Computed values

We ran PBEsol on Mn3InO6 in R3 (remark: not the ground state) and found that its calculated density is 5.889 g/cm^3, its average nearest-neighbor distance is 1.985 angstrom, its lattice constant a is 5.157 angstrom, its unit cell dimension c is 13.80 angstrom and its avg. NN distance at the Mn site (6 neighbors) is 2.020 angstrom.
We ran PBEsol on stannite-type Cu2GeS4Zn and found that its calculated density is 4.460 g/cm^3, its average nearest-neighbor distance is 2.273 angstrom, its lattice constant a is 5.266 angstrom, its unit cell dimension c is 10.56 angstrom and its avg. NN distance at the Ge site (4 neighbors) is 2.269 angstrom. Experimentally, Cu2GeS4Zn (I-42m) has a density of 4.354 g/cm³ (stannite, 300 K, X-ray) and a = 5.342 Å (reported as stannite, Cu/Zn disorder likely, X-ray diffraction).
We ran PBE on HfO8SiZr2 in Cmmm and found that its calculated density is 6.147 g/cm^3, its average nearest-neighbor distance is 1.937 angstrom, its lattice constant a is 6.682 angstrom, its lattice constant b is 6.686 angstrom, its unit cell dimension c is 6.252 angstrom and its avg. NN distance at the Hf site (6 neighbors) is 2.101 angstrom.
When Au3S2Tl in C2/m is calculated with r2SCAN, the calculated density is 9.322 g/cm^3, the average nearest-neighbor distance is 2.451 angstrom, the lattice constant a is 17.44 angstrom, the lattice constant b is 4.450 angstrom, the unit cell dimension c is 8.291 angstrom and the angle β between the conventional lattice vectors a and c is 107.9 deg.
When zinc-blende InAs in F-43m (+1.5% biaxial strain in the (110) plane) is calculated with PBE, the calculated density is 5.251 g/cm^3, the average nearest-neighbor distance is 2.683 angstrom, the d_min(As–first shell) is 2.683 angstrom, the longest As–X distance (X = first-shell neighbor) is 2.700 angstrom and the relative change in the (110) interplanar spacing is -0.977 %. When unstrained InAs (F-43m) is measured, the density is 5.66 g/cm³ (given as specific gravity).
When zinc-blende GaSb in F-43m (+3% uniaxial strain along [110]) is calculated with PBE, the calculated density is 5.215 g/cm^3, the average nearest-neighbor distance is 2.693 angstrom, the d_min(Ga–first shell) is 2.693 angstrom, the longest Ga–X distance (X = first-shell neighbor) is 2.720 angstrom and the avg. transverse strain ε_T is -0.678 %. Experimentally, unstrained GaSb (F-43m) has a density of 5.61 g/cm³ (300 K).
When Bi2O2S in I4/mmm is calculated with PBE, the calculated density is 8.798 g/cm^3, the average nearest-neighbor distance is 2.511 angstrom, the lattice constant a is 3.871 angstrom, the unit cell dimension c is 12.14 angstrom and the avg. NN distance at the S site (20 neighbors) is 3.512 angstrom.
When half-Heusler AsLiZn is calculated with PBEsol, the calculated density is 4.804 g/cm^3, the average nearest-neighbor distance is 2.547 angstrom, the lattice constant a is 5.883 angstrom and the avg. NN distance at the As site (8 neighbors) is 2.547 angstrom. In the lab, AsLiZn (F-43m) shows a density of 4.58 g/cm³ (zincblende) and a = 5.91 Å (C1).
We ran PBE+D3(BJ) on Al2AsB4N5 in P3m1 and found that its calculated density is 3.151 g/cm^3, its average nearest-neighbor distance is 1.684 angstrom, its lattice constant a is 2.591 angstrom, its unit cell dimension c is 21.95 angstrom and its avg. NN distance at the As site (6 neighbors) is 2.591 angstrom.
When ZrSnS2Se2 in P3m1 is calculated with PBE+D3(BJ), the calculated density is 5.057 g/cm^3, the average nearest-neighbor distance is 2.615 angstrom, the lattice constant a is 3.713 angstrom, the unit cell dimension c is 11.88 angstrom and the avg. NN distance at the Zr site (6 neighbors) is 2.625 angstrom.
We ran PBE on C4Fe3Ni in Cm and found that its calculated density is 6.909 g/cm^3, its average nearest-neighbor distance is 1.727 angstrom, its lattice constant b is 5.077 angstrom, its unit cell dimension c is 3.747 angstrom, its angle β between the conventional lattice vectors a and c is 110.9 deg and its C-site bond distance averaged over the first neighbor shell is 1.875 angstrom.
When BeCdMg2S4 in Cm is calculated with PBEsol, the calculated density is 2.987 g/cm^3, the average nearest-neighbor distance is 2.282 angstrom, the lattice constant a is 14.24 angstrom, the lattice constant b is 3.866 angstrom, the unit cell dimension c is 6.777 angstrom and the angle β between the conventional lattice vectors a and c is 117.3 deg.
We ran PBEsol on AgCl6Cs2Y in Fm-3m (-1% biaxial strain in the (001) plane) and found that its calculated density is 3.840 g/cm^3, its average nearest-neighbor distance is 2.823 angstrom, its d_min(Cl–first shell) is 2.595 angstrom, its longest Cl–X distance (X = first-shell neighbor) is 2.728 angstrom and its relative change in the (001) interplanar spacing is 1.010 %.
When YCu in Pm-3m is calculated with PBEsol, the calculated density is 6.302 g/cm^3, the average nearest-neighbor distance is 2.966 angstrom, the lattice constant a is 3.425 angstrom and the avg. NN distance at the Cu site (8 neighbors) is 2.966 angstrom. As measured, YCu (Pm-3m) has a = 3.477 Å (300 K).
We ran PBE on Be12Ta in I4/mmm and found that its calculated density is 4.238 g/cm^3, its average nearest-neighbor distance is 2.169 angstrom, its lattice constant a is 7.333 angstrom, its unit cell dimension c is 4.213 angstrom and its avg. NN distance at the Ta site (20 neighbors) is 2.691 angstrom. As measured, it has a density of 4.18 g/cm³ (tetragonal, theoretical density) and a = 7.334, c = 4.267 Å (ThMn12 type).
We ran PBEsol on AlN2OTa in Fmmm and found that its calculated density is 7.081 g/cm^3, its average nearest-neighbor distance is 1.969 angstrom, its lattice constant a is 7.587 angstrom, its lattice constant b is 7.726 angstrom, its unit cell dimension c is 8.064 angstrom and its avg. NN distance at the Al site (8 neighbors) is 2.576 angstrom.